{"formula": "trigonal LiMnVCl6", "sg": "P312, #149", "xc": "PBEsol+U", "remark": "relaxed again to a c axis 8% longer than its try's; without LO-TO splitting", "highest-frequency Γ mode without LO–TO splitting [cm-1]": 336}
{"formula": "perovskite CaMoO3", "xc": "r2SCAN+U", "atomic volume [Å3/atom]": 12.0, "measured": "volume = 11.84 Å³/atom (diffraction)"}